When unstrained Si (Ia-3) is measured, the volume is 18.26 Å³/atom (diffraction). We ran HSE06 on BC8 silicon (-1.5% uniaxial strain along [110]) and found that its volume per atom is 18.0 Å³ per atom. We ran PBEsol on Nb2GaC MAX phase (P63/mmc) and found that its volume per atom is 14.1 Å³ per atom. When In2Al4As5Bi (P3m1) (-0.75% biaxial strain in the (0001) plane) is calculated with MACE-MPA-0 (machine-learned potential), the volume per atom is 26.6 Å³ per atom. When InAgTeSe (P2/m) is calculated with PET-MAD-S 1.6 (machine-learned potential), the volume per atom is 25.7 Å³ per atom. When MnFe4Pt3Ni4 (Pmmm) is calculated with HSE06 (remark: doubtful: it relaxed to a cell whose proportions differ from the given one's by over 8%), the volume per atom is 13.3 Å³ per atom. We ran HSE06 on IrRh4 (I4/m) and found that its volume per atom is 13.6 Å³ per atom. We ran r2SCAN on Na2MnF6 (P-31m) (spins alternating (10-10) planes) and found that its volume per atom is 12.2 Å³ per atom. We ran EAM (force field) on TaCo2Al5 (I4/mmm) (at 1.5 GPa) (remark: doubtful: it relaxed to a cell whose proportions differ from the given one's by over 8%) and found that its volume per atom is 14.9 Å³ per atom. When Hf2TaSe6 (R-3) (+1.6% biaxial strain in the (0001) plane) is calculated with r2SCAN+D3(BJ), the volume per atom is 24.5 Å³ per atom. In experiments on SrPbF6 (P42/mmc), the volume is 15.20 Å³/atom (diffraction). We ran SevenNet-0 (machine-learned potential) on strontium hexafluoroplumbate (SrPbF6) (R-3) and found that its volume per atom is 20.7 Å³ per atom. We ran HSE06+D3 on MgIn2Se4 (Fd-3m) and found that its volume per atom is 25.5 Å³ per atom. We ran PBEsol on Co3Al4 (I4/mmm) and found that its volume per atom is 12.3 Å³ per atom. We ran PBEsol on IrNi12Ga3 (P4/mmm) and found that its volume per atom is 11.2 Å³ per atom. We ran GAM on Ca6SiGe5 (C2) and found that its volume per atom is 25.6 Å³ per atom. We ran PBEsol on CsLaS2 (R-3m) (-0.8% biaxial strain in the (11-20) plane) and found that its volume per atom is 31.2 Å³ per atom. We ran SevenNet-0 (machine-learned potential) on V2MoGe (Ama2) and found that its volume per atom is 14.1 Å³ per atom. In experiments on unstrained KNbO3 (P4mm), the volume is 12.98 Å³/atom (diffraction). We ran r2SCAN on potassium niobium oxide (KNbO3) (Pm-3m) (-0.5% uniaxial strain along [001]) and found that its volume per atom is 12.7 Å³ per atom. As measured, Ti (P63/mmc) has a volume of 17.66 Å³/atom (diffraction). We ran r2SCAN on face-centered cubic titanium and found that its volume per atom is 17.4 Å³ per atom. As measured, UIr (P21) has a volume of 20.57 Å³/atom (diffraction). When UIr (P21/c) is calculated with CHGNet 0.3.0 (machine-learned potential), the volume per atom is 20.3 Å³ per atom. When CaY2Au2AgIn3 (Amm2) is calculated with PET-MAD-S 1.6 (machine-learned potential), the volume per atom is 23.1 Å³ per atom. When Zr6AlSi (P-6m2) is calculated with r2SCAN, the volume per atom is 20.5 Å³ per atom. When Cd5HgS3Te3 (Cm) (-1.6% biaxial strain in the (001) plane) is calculated with PET-MAD-S 1.6 (machine-learned potential), the volume per atom is 29.7 Å³ per atom. When LiTaS3 (R3c) is calculated with HSE06, the volume per atom is 19.0 Å³ per atom. We ran MACE-MPA-0 (machine-learned potential) on RbKMoCl4Br2 (C2) (-2.4% uniaxial strain along [001]) and found that its volume per atom is 31.5 Å³ per atom. We ran r2SCAN+SOC on WAs (I41md) and found that its volume per atom is 16.2 Å³ per atom. We ran PBEsol on CoAg4Cu3 (P3m1) (-1.5% biaxial strain in the (10-10) plane) and found that its volume per atom is 13.9 Å³ per atom. When YScNb3C4 (Cm) (+2.4% biaxial strain in the (001) plane) is calculated with PBEsol, the volume per atom is 13.7 Å³ per atom. When ScCuHf2N4 (Cmcm) is calculated with PET-OMat-S (machine-learned potential), the volume per atom is 11.6 Å³ per atom. We ran LDA on NbZn2Tl (P4/mmm) and found that its volume per atom is 16.2 Å³ per atom. When VZrPt2S8 (P3m1) (at 1 GPa) is calculated with rev-vdW-DF2, the volume per atom is 18.6 Å³ per atom. We ran r2SCAN on Ca2Pd2TeSeO12 (C2) and found that its volume per atom is 12.5 Å³ per atom. We ran r2SCAN on Ta6W5Nb (Immm) (-1% biaxial strain in the (001) plane) and found that its volume per atom is 16.8 Å³ per atom.